{"formula": "CuPt-type In0.5Ga0.5As", "case": "-1.5% biaxial strain in (0001), no Poisson relaxation", "xc": "PET-OMAD-S (machine-learned potential)", "lowest zone-centre optic mode frequency (negative when imaginary) [cm-1]": 39.24}
{"formula": "RuCoNiSi6", "sg": "I4mm", "case": "at 6 GPa", "xc": "PBEsol", "mean atomic volume [Å³ per atom]": 12.9}
{"formula": "yttrium scandium aluminum nitride YSc2AlN4", "sg": "I-4m2", "xc": "PBE", "computed band gap [eV]": 0.45}
{"formula": "CaSnTi2O6", "sg": "P4/mmm", "xc": "MACE-MPA-0 (machine-learned potential)", "mean atomic volume [Å³ per atom]": 12.0}
{"formula": "platinum nickel germanide PtNiGe", "sg": "Pm", "case": "ε_[001] = +1%, uniaxial", "xc": "SevenNet-0 (machine-learned potential)", "mean atomic volume [Å³ per atom]": 14.3}
{"formula": "cubic perovskite PbSnO3", "sg": "Pm-3m", "case": "at 2 GPa", "measured": "PbSnO3 (phase not stated) at ambient pressure: density 8.1 g/cm³", "xc": "PBEsol", "cell length a [Å]": 4.051, "mass per unit volume [g/cm3]": 9.343, "mean nearest-neighbour distance [Å]": 2.193, "shortest Sn–neighbor distance in the first coordination shell [Å]": 2.025, "maximum first-shell bond length around tin [Å]": 2.025, "relative volume variation [%]": -1.163}
{"formula": "TiSi5C6", "sg": "P3m1", "xc": "PBE", "remark": "without LO-TO splitting", "highest phonon wavenumber at q = 0 (without LO–TO splitting) [cm-1]": 885}
{"formula": "intermetallic TiIrCo2", "sg": "P4/mmm", "xc": "r2SCAN", "mean atomic volume [Å³ per atom]": 12.3}
{"formula": "TaNbP2", "sg": "Pmm2", "case": "-2% biaxial strain in the (001) plane", "xc": "LDA", "remark": "doubtful", "density of states N(E) averaged over approximately EF ± 0.2 eV [states/eV per atom]": 0.120}
{"formula": "HfZrNb2O8", "sg": "P2/m", "case": "+3% uniaxial strain along [010]", "xc": "PBE", "energy difference ΔE with respect to the unstrained lattice [meV atom⁻¹]": 4.927, "axial stress under uniaxial loading (tensile positive) [GPa]": 5.598}
{"formula": "Pt", "sg": "Fm-3m", "measured": "C11 347 GPa (cubic, single crystal, 298 K), C12 250.7 GPa (fcc, 298 K), Poisson's ratio 0.397, longitudinal speed of sound 3.96 km/s (298 K)", "xc": "PBEsol", "remark": "doubtful", "c11 [GPa]": 358.2, "c12 [GPa]": 253.5, "ν (Hill average)": 0.393, "longitudinal sound speed in the polycrystalline material [km/s]": 4.185}
{"formula": "ordered Ba0.5Sr0.5TiO3", "sg": "Pmm2", "case": "ε_[001] = +2.4%, uniaxial", "xc": "PBEsol", "mean atomic volume [Å³ per atom]": 12.5}
{"formula": "L1₀-ordered AgAu", "case": "ε_[100] = +2%, uniaxial", "xc": "r2SCAN", "remark": "doubtful", "mean nearest-neighbour distance [Å]": 2.888, "shortest Ag–neighbor distance in the first coordination shell [Å]": 2.888, "maximum first-shell bond length around silver [Å]": 2.943}
{"formula": "intermetallic Li2PbSn", "sg": "P4/mmm", "case": "ε_[110] = +1.5%, uniaxial", "xc": "PBEsol", "remark": "doubtful: the k-mesh, or the interpolation on it, may be too coarse", "density of states N(E) averaged over approximately EF ± 0.2 eV [states/eV per atom]": 0.397, "Fermi-surface average of vF [10⁵ m/s]": 9.987}
{"formula": "Bi2CS", "sg": "Cm", "xc": "SevenNet-l3i5 (machine-learned potential)", "remark": "doubtful: this method may have relaxed the cell to another structure than the given one", "bulk modulus [GPa]": 120}
{"formula": "aluminum scandium oxide AlSc3O6", "sg": "R3", "case": "ε_[0001] = +1.5%, uniaxial", "xc": "AM05", "effective mass of electrons [m0]": 2.34}